Simulation summary

Formula; Space group; System; Theory; Remark; Calculated band gap [eV]; experiment
Br3GaK; C2/m; constrained to the RbGaBr3 lattice; HSE; -; 4.14; -
BeSe2Zn; P-4m2; -2% [001] uniaxial strain; HSE; -; 3.54; -
WO3 (tungsten(VI) oxide); Pbcm; +1.5% strain along [100], no Poisson relaxation; HSE; -; 2.67; unstrained WO3 (monoclinic, P21/c): band gap 2.61 eV (powder, UV-vis diffuse reflectance)
CO2 (carbon dioxide); C2; -3% biaxial strain parallel to (001), zero out-of-plane strain; DD-r²SCANH; -; 12.61; -
LuAlO3 (LuAP); Imma; -; LDA (VWN); -; 4.39; -
GaIr2Zn; Fm-3m; -; HSE; -; 0.00; -
KBiW2O8 (potassium bismuth tungstate); I-4; -; HSE; -; 4.32; -
InMg9Sn2; P4/mmm; constrained to the Mg9InGa2 lattice; r²SCAN; -; 0.00; -
BaCdGa; P6_3/mmc; -; HSE; -; 0.00; -
LaMg2O6Ta; R-3; -; GGA-PBEsol; -; 4.31; -
Mg4SSeTe2; R3m; -; HSE; -; 2.45; -
N2SZr2; I4/mmm; -; HSE12; -; 2.46; N2SZr2 (P63/mmc): optical gap 2.9 eV (film, nanostructure, 99 nm, ellipsometry)
AsMoP; Cmc2_1; -; LDA; -; 0.00; -
B4NP3; P3m1; -; vdW-DF3-opt2; -; 0.59; -
AgIn3P2Se2; P-4m2; -; HSE; -; 0.95; -
CdSb2; Pna2_1; -; LDA; -; 0.62; -
ZrTiTa2Mo6; Amm2; -0.5% biaxial strain in the (001) plane; r²SCAN+SOC; -; 0.00; -
OSiTi4; P2/m; -; vdW-DF2; -; 0.00; -
AlAsInP; P3m1; at 3 GPa; GGA-PBEsol; -; 1.35; -
InAl2Ga2PAs4; Cm; -; r²SCAN; -; 1.45; -
AgAuGeTe4Zn; I-4; -; r²SCAN+D3(BJ); -; 0.00; -
Cs3RbCu2As2; Pm; -; HSE; -; 1.58; -
ScGaAl2N4; Cmmm; +0.75% uniaxial strain along [100]; HSE; -; 3.46; -
As2LaRhRu; I-4m2; constrained to the CaRuRhAs2 lattice; vdW-DF2; doubtful: it relaxed to a cell whose proportions differ from the given one's by over 8%; 0.00; -